First-principles data

- Fe2CsO3 (C2/m): PBE+U formation energy -1.51 eV per atom
- Pd2ThH2 (P6/mmm): LDA formation energy -0.64 eV per atom
- MoW2Ta2N5 (C2): PET-OMat-S (machine-learned potential) formation energy -0.66 eV per atom
- Fe2V3Si (Fd-3m): PBE formation energy -0.31 eV per atom
- Co4MoAl (F-43m): PET-OMat-S (machine-learned potential) formation energy -0.07 eV per atom
- NaPd2 (P6_3/mmc): PBE formation energy -0.15 eV per atom
- NiPt3IrFe3 (P2/m): MACE-MPA-0 (machine-learned potential) formation energy -0.09 eV per atom
- 1T-PtTe2: vdW-DF (remark: doubtful: it relaxed to a cell whose proportions differ from the given one's by over 8%) formation energy -0.26 eV per atom [observed: formation enthalpy -0.28 eV/atom (powder, 298.15 K, calorimetry)]
- PdPtS4 (P2/m): LDA (remark: doubtful: it includes the strain energy of another functional's geometry) formation energy -0.46 eV per atom
- GaIn2Sb3 (I-4m2): rSCAN (remark: doubtful: it includes the strain energy of another functional's geometry) formation energy -0.22 eV per atom
- ordered Mg0.25Cd0.25Zn0.5Se (P3m1): MACE-MPA-0 (machine-learned potential) formation energy -0.82 eV per atom
- Al3Co3WTi (R-3m): LDA (remark: doubtful: it includes the strain energy of another functional's geometry) formation energy -0.19 eV per atom
- TiTaSi4 (Amm2): PBEsol formation energy -0.51 eV per atom
- K4ZnPAs (R3m): r2SCAN formation energy -0.56 eV per atom
- GaKGeO4 (P6_3): WC (remark: doubtful: it includes the strain energy of another functional's geometry) formation energy -1.85 eV per atom
- BaNi2GeSn (I4mm): PBE formation energy -0.41 eV per atom